Computed values

- ordered In0.75Ga0.25P (No. 160): GGA-PBEsol lattice constant a 4.080 Å, unit cell dimension c 40.07 Å, density ρ 4.642 g/cm3, average nearest-neighbor distance ⟨d_NN⟩ 2.470 Å, shortest P–neighbor distance in the first coordination shell 2.353 Å, d_max from P to its first coordination shell 2.550 Å
- Ba2LaNbO6 (barium lanthanum niobium oxide) (No. 12): r2SCAN meta-GGA lattice constant a 10.53 Å, b lattice parameter 6.092 Å, unit cell dimension c 6.171 Å, density ρ 6.180 g/cm3, average nearest-neighbor distance ⟨d_NN⟩ 2.181 Å, interaxial angle β in the conventional cell 125.1 degrees
- Cd3In2GeO8 (No. 8): GGA-PBEsol lattice constant a 18.15 Å, b lattice parameter 3.378 Å, unit cell dimension c 6.241 Å, density ρ 6.705 g/cm3, average nearest-neighbor distance ⟨d_NN⟩ 2.041 Å, interaxial angle β in the conventional cell 96.66 degrees
- ordered Cd0.25Hg0.25Zn0.5Te (No. 160), biaxially strained by +0.75% in the (0001) plane: GGA-PBEsol lattice constant a 4.475 Å, unit cell dimension c 43.48 Å, density ρ 6.304 g/cm3, average nearest-neighbor distance ⟨d_NN⟩ 2.697 Å, shortest Cd–neighbor distance in the first coordination shell 2.782 Å, d_max from Cd to its first coordination shell 2.807 Å
- Cu2CdTiS4 (copper cadmium titanium sulfide) (No. 121), biaxially strained by -2.25% in the (110) plane: GGA-PBEsol lattice constant a 5.447 Å, unit cell dimension c 10.32 Å, density ρ 4.514 g/cm3, average nearest-neighbor distance ⟨d_NN⟩ 2.292 Å, shortest Cd–neighbor distance in the first coordination shell 2.497 Å, d_max from Cd to its first coordination shell 2.498 Å
- CO2 (No. 136): r2SCAN meta-GGA (remark: doubtful) lattice constant a 5.084 Å
- ordered Hf0.25Zr0.25Ti0.5O2 (No. 6), +0.75% uniaxial deformation along [010]: GGA-PBEsol lattice constant a 6.157 Å, b lattice parameter 3.879 Å, unit cell dimension c 9.274 Å, density ρ 3.699 g/cm3, average nearest-neighbor distance ⟨d_NN⟩ 1.894 Å, shortest Ti–neighbor distance in the first coordination shell 1.787 Å
- Sr-Hf compound SrHf7 (No. 25), biaxially strained by +0.75% in the (001) plane: GGA-PBEsol lattice constant a 3.214 Å, b lattice parameter 10.33 Å, unit cell dimension c 5.627 Å, density ρ 11.89 g/cm3, average nearest-neighbor distance ⟨d_NN⟩ 3.097 Å, shortest Hf–neighbor distance in the first coordination shell 3.027 Å
- MgNiO2 (magnesium nickel oxide) (No. 166): GGA-PBE lattice constant a 3.012 Å, unit cell dimension c 14.42 Å, density ρ 5.057 g/cm3, average nearest-neighbor distance ⟨d_NN⟩ 2.110 Å
- RbMgNiF6 (rubidium magnesium nickel fluoride) (No. 74): PBE+U lattice constant a 7.202 Å, b lattice parameter 7.372 Å, unit cell dimension c 10.23 Å
- Na2PdC2 (sodium palladium carbide) (No. 164), at 10 gigapascals: r2SCAN meta-GGA lattice constant a 4.070 Å, unit cell dimension c 5.183 Å, density ρ 3.941 g/cm3, average nearest-neighbor distance ⟨d_NN⟩ 1.852 Å, shortest Na–neighbor distance in the first coordination shell 2.396 Å, d_max from Na to its first coordination shell 2.396 Å [observed: Na2PdC2 (P-3m1) at ambient pressure: a = 4.464 Å (powder diffraction)]
- ordered PtGe0.5Si0.5 (No. 26), biaxially strained by +2% in the (001) plane: GGA-PBEsol lattice constant a 3.725 Å, b lattice parameter 6.151 Å, unit cell dimension c 5.555 Å, density ρ 12.81 g/cm3, average nearest-neighbor distance ⟨d_NN⟩ 2.443 Å, shortest Si–neighbor distance in the first coordination shell 2.395 Å